compound; space group; method; remark; average volume per atom [Å³/atom]; measured
Li4InGa3Se8; R3m; PBE; -; 25; -
YSc3Al2N6; Pmm2; PBEsol; -; 11; -
γ-P3N5; Imm2; SevenNet-0 (machine-learned potential); -; 10; volume = 9.25 Å³/atom (diffraction)
simple cubic Ge; Pm-3m; PBEsol; -; 19; Ge (Fd-3m): volume = 22.64 Å³/atom (298 K, diffraction)
CoNiSi4; R-3m; PBEsol; -; 13; -
Sb4S3Te2Se; Pm; PBE+D3(BJ); -; 27; -
MnP-type CoAs; -; PBE; -; 14; volume = 13.52 Å³/atom (diffraction)
perovskite CaMnO3; Pnma; LDA; not the ground state; 10; -